Computed values

an independent-particle absorption spectrum (r²SCAN, shifted to HSE06's gap) predicts that Be2Si6H11 (P-1, No. 2) has a calculated energy of the absorption threshold above the fundamental gap of 0.33 eV, a birefringence Δn at 589 nm of 0.555 and a refractive index at 589 nm of 2.11. r²SCAN gives Mg13GeO12 (P4/nmm, No. 129) a mean atomic volume of 10.1 Å3/atom. r²SCAN, from the optical spectrum gives Ca3Sc4O8 (P4332) an ωp,intra of 2.82 eV. r²SCAN+rVV10 predicts that K3InP2 (Ibam, No. 72) has a total magnetic moment per atom of 0.00 μB per atom. Boltzmann equation in the hybrid HSE06 predicts that AlVO3 (R3c) (temperature: 600) has a HSE06 mean relative line width of the phonon modes at 600 K from the Peierls-Boltzmann equation of 2.86 % and a wave-like tunneling fraction of κL at 600 K from the Boltzmann transport equation with HSE06 of 12.47 %. GGA-PBEsol gives the (102) Mg5Si3 surface (I4/mcm, No. 140) a WF of 3.80 eV. r²SCAN gives AgCd4P11 (F-43m, No. 216) a modulus of elasticity in shear of 23 GPa and a modulus of elasticity in tension of 61 GPa. r²SCAN+rVV10 gives ZnBeTe2 (Pna2_1, No. 33) a heat of formation of -0.49 eV/atom. r²SCAN gives ZnGa2GeN4 (I-42m) a κL along a at 300 K (BTE, r2SCAN) of 84.71 W/(m K), a phonon thermal conductivity along b at 300 K from r²SCAN Boltzmann transport calculations of 84.71 W/(m K), a c-axis lattice thermal conductivity at 300 K from the Boltzmann transport equation with r2SCAN of 88.58 W/(m K), a cutoff MFP giving half of the total lattice thermal conductivity at 300 K by the BTE with the r2SCAN meta-GGA of 330.3 nm, a lattice contribution to the thermal conductivity at 300 K (directional average, single isotope per element, r2SCAN + BTE) of 95.37 W/(m K) and a Γ_4ph/Γ_total of heat-carrying phonons at 300 K (r2SCAN, BTE) of 3.3 %. r²SCAN+rVV10 predicts that Sr2AuSb (Fm-3m, No. 225) has a total magnetic moment per atom of 0.00 μB per atom. r²SCAN predicts that Zr7MnCo12ZnInSn6 (F-43m, No. 216) (remark: the magnetic order is undecided) has a largest atom-resolved magnetic moment of 3.25 Bohr magnetons, a Js of 0.00 T, a Fermi-level spin polarization magnitude of 0.00 % and an energetic preference for ferromagnetism over the lowest-lying alternative ordering of -2 meV per magnetic atom. HSE gives ZnGaAlHfN4 (I-4, No. 82) a calculated band gap Eg of 3.83 eV. r²SCAN predicts that IrOs2SbTe5 (Pnma, No. 62) has a total magnetic moment per atom of 0.00 μB per atom. r²SCAN predicts that MgCu2-type CaAl2 has a mean atomic volume of 21.1 Å3/atom. In the lab, it shows a volume of 21.49 Å³/atom (diffraction). r²SCAN, quasi-harmonic to first order gives RbSrBi (Pnma) a mean linear thermal expansion coefficient at 300 K from r2SCAN of 19.8 ppm/K, a r2SCAN-calculated mean Grüneisen constant at 300 K of 1.21 and a constant-volume thermal pressure coefficient at 300 K from the r2SCAN functional of 1.11 MPa/K. r²SCAN gives WO3 (P6) a K0 of 82 GPa. When WO3 (P21/c) is measured, the bulk modulus is 27 GPa. r²SCAN+U gives Ag3CuO6 (P1, No. 1) a calculated Eg^dir of 0.73 eV. r²SCAN+rVV10 predicts that Mg2ZnSe6 (P2_1/c, No. 14) has a total magnetic moment per atom of 0.00 μB per atom. r²SCAN gives MgGeSe3 (C2/m, No. 12) a calculated band gap Eg of 0.68 eV. r²SCAN predicts that Ga4Al3Ge14P7 (Pmm2, No. 25) has a crystal density of 4.38 g/cm^3, an E_compound − E_competing phases of 23 meV/atom and a cohesive energy of the solid of 3.86 eV/atom. r²SCAN predicts that Cr2BeSiB2 (Amm2) has a total magnetic moment per atom of 0.00 μB per atom. r²SCAN+U predicts that NiPtO3 (R-3) has a modulus of elasticity in shear of 79 GPa and a modulus of elasticity in tension of 210 GPa. r²SCAN gives Bi2GaI4 (P-42_1m, No. 113) a photon-energy span of the hyperbolic band of 0.09 eV, a C* value in CIELAB colour space of 1, a L* value of 64, a red–green coordinate a* of 0.00, a b* of 0.0 and a minimum plasma energy over polarizations of 0.28 eV. GGA-PBEsol predicts that YBO3 (R-3c, No. 167) has a crystal density of 4.18 g/cm^3 and an E_compound − E_competing phases of 67 meV/atom. strained cells' stresses (r²SCAN+rVV10) gives TlBiSe2 (R-3m, No. 166) (temperature: 600, bands: hse06, carriers: electrons, doping: 19) a longitudinal modulus CL as entered in AMSET of 73 GPa. r²SCAN gives CoNi4Be8 (R-3m, No. 166) a mean atomic volume of 8.5 Å3/atom. r²SCAN gives Ti5C4O (I4/m, No. 87) a modulus of elasticity in shear of 197 GPa and a modulus of elasticity in tension of 470 GPa. HSE predicts that AcCdPO (R-3m) has a calculated band gap Eg of 1.07 eV. r²SCAN predicts that TaWN2 (P-6m2, No. 187) has a total magnetic moment per atom of 0.00 μB per atom. r²SCAN predicts that the (0001) surface of HfZr2N4 (R-3m) has a surface formation energy of 0.82 J m⁻². r²SCANh predicts that Co3TiO8 (P2_1/c, No. 14) (remark: the magnetic order is undecided) has a total magnetic moment per atom of 0.25 μB per atom. r²SCAN0 predicts that CsAlO2 (Fd-3m, No. 227) has a total (electronic + ionic) dielectric constant of 10.8.